crystal, symmetry, system, method, theoretical electronic band gap [eV], expt.
BiTaO4, I41/a, -, HISS, 5.20, "BiTaO4 (P-1): band gap = 2.77 eV (powder, UV-visible diffuse reflectance)"
SbGeSi₆, "R3, No. 146", -, HSE06, 0.00, -
YCuS₂, "P2/m, No. 10", -, M05, 3.00, -
HfTa₂Pt₂S₁₀, "C2/m, No. 12", "(100) biaxial strain, ε = +0.75%", LDA, 0.00, -
ordered Ba₀.₅Ca₀.₅O, "P4/mmm, No. 123", -, evGW0@r2SCAN, 4.25, -
ordered Zr₁.₅Hf₀.₅N, "Amm2, No. 38", -, MS-PBEl, 0.00, -
MgNi2Ga, P4/mmm, on the lattice of MgPt2Ga, r2SCAN, 0.00, -
Ca₃AsBr₃, "Pm3̄m, No. 221", -, DD-r2SCANH, 3.13, -
FrAu₂CuSe₂, "C2/m, No. 12", +2% [010] uniaxial strain, DSH, 3.03, -
TiSnTe, P4/nmm, on the lattice of ZrSnTe, HSE06, 0.00, -
Mg2CdZn3Te6, P3m1, +2.4% biaxial strain in the (0001) plane, mTASK, 2.34, -
C, Fd-3m, +1.12% shear strain between [001] and [110], HSE06, 5.31, "unstrained C (diamond, Fd-3m): band gap = 5.47 eV"
SnMg₃SeTe₃, "Pmm2, No. 25", -, HSE06, 1.34, -
ordered Mg₀.₂Zn₀.₄Hg₀.₄Te, "Imm2, No. 44", -, PBEsol, 0.42, -
zinc-blende beryllium selenide, "F4̄3m, No. 216", -, HSE06, 3.51, band gap = 4.2 eV
CuCN, P6mm, on the lattice of AuCN, GW (G0W0 from r2SCAN), 2.31, -
ordered Mg₀.₈Hg₀.₂O, "C2/m, No. 12", -, WC, 1.49, -
PbSn₂S₂Se, "Cmc2₁, No. 36", -, rSCAN, 0.96, -
ordered Sc₀.₂₅In₀.₂₅Al₀.₅N, "C2/m, No. 12", "(001) biaxial strain, ε = +2%", HSE06, 3.09, -
TiMo₂Ir, "F4̄3m, No. 216", -, HSE06, 0.00, -
Na₂TlGaSe₆, "Cm, No. 8", -, HSE06, 0.60, -
Ca₃Cd₂, "P3̄m1, No. 164", at the lattice parameters of Ca₃Ag₂, r2SCAN+SOC, 0.00, -
Sr₉Te₂Se, "C2/m, No. 12", -, r2SCAN+SOC, 0.00, -
NaMgAs, F-43m, -, HSE06, 1.71, -
Nb₃Ru, "P4/mmm, No. 123", -, HSE03, 0.00, -
AgPdSn, "Cm, No. 8", at the lattice parameters of AgInSn, OFR2, 0.00, -
TaCuZn₂, "P4/mmm, No. 123", -, HSE06, 0.00, -
BaAu₃Ge, "I4mm, No. 107", -, r2SCAN+SOC, 0.00, -
ordered In₀.₂₅Al₀.₇₅P₀.₅As₀.₅, "P4̄m2, No. 115", +2% [110] uniaxial strain, GLLB-SC, 2.29, -
NaY₂AgSe₄, "P2/m, No. 10", -, HSE06, 2.52, -
Ag₂CdSiSe₃Te, "Cm, No. 8", -, DD-PBE0, 1.05, -
ScCu₂In₃, "P6/mmm, No. 191", -, HSE06, 0.00, -